Calculations on Ga$_{2}$AlSb$_{3}$ (P3m1) with PET-OMat-S+D3(BJ) (machine-learned potential) yield a heat of formation of -0.08 eV atom⁻¹.
Calculations on CsRbNi2Cl6 (P-6m2) with rSCAN (remark: doubtful: it includes the strain energy of another functional's geometry) yield a heat of formation of -1.55 eV atom⁻¹.
With DFT-r2SCAN, we obtain for CuSnO2 (P4mm) (remark: doubtful: it includes the strain energy of another functional's geometry) a heat of formation of -0.94 eV atom⁻¹.
With MACE-MPA-0+D3(BJ) (machine-learned potential), we obtain for a 2D slab of InGaSe$_{2}$ (P$\bar{3}$m1) (1-layer slab) a heat of formation of -0.47 eV atom⁻¹.
Calculations on Sn$_{3}$Ge$_{6}$Se$_{4}$S$_{2}$Te$_{3}$ (Cm) with DFT-PBE yield a heat of formation of -0.22 eV atom⁻¹.
Calculations on HfNbZr2Ti2N6 (Amm2) with RPBE yield a heat of formation of -1.37 eV atom⁻¹.
With PET-OMAD-S (machine-learned potential), we obtain for Na6AsPSe8 (P-4) a heat of formation of -0.71 eV atom⁻¹.
With DFT-r2SCAN, we obtain for TaNb2Ge6 (C222) a heat of formation of -0.29 eV atom⁻¹.
Calculations on Bi$_{2}$O$_{2}$Te (I4/mmm) with PBE+D4 yield a heat of formation of -0.95 eV atom⁻¹.
With DFT-r2SCAN, we obtain for AgInW$_{2}$O$_{8}$ (P2/c) a heat of formation of -1.99 eV atom⁻¹.
Calculations on VCoNiSi$_{3}$ (R3m) with DFT (LDA) (remark: doubtful: it includes the strain energy of another functional's geometry) yield a heat of formation of -0.52 eV atom⁻¹.
With SevenNet-0 (machine-learned potential), we obtain for LuBa$_{2}$Cu$_{3}$O$_{6}$ (P4/mmm) a heat of formation of -1.94 eV atom⁻¹.
Calculations on ZrTiNbN$_{3}$ (Imm2) with DFT-PBEsol (remark: doubtful: it includes the strain energy of another functional's geometry) yield a heat of formation of -1.65 eV atom⁻¹.
With PET-OMAD-S (machine-learned potential), we obtain for FeB-type LaSi a heat of formation of -0.78 eV atom⁻¹. Experimentally, it has a formation enthalpy of -130 kJ/mol, or -0.65 eV/atom (298 K).
With MACE-MPA-0 (machine-learned potential), we obtain for AgCuAl (P3m1) a heat of formation of -0.03 eV atom⁻¹.
Calculations on BaMgC$_{2}$O$_{6}$ (R$\bar{3}$m) with MACE-MPA-0 (machine-learned potential) yield a heat of formation of -2.33 eV atom⁻¹. In the lab, it shows a formation enthalpy of -2351 kJ/mol (powder, 298.15 K, temperature dependence of the solubility product).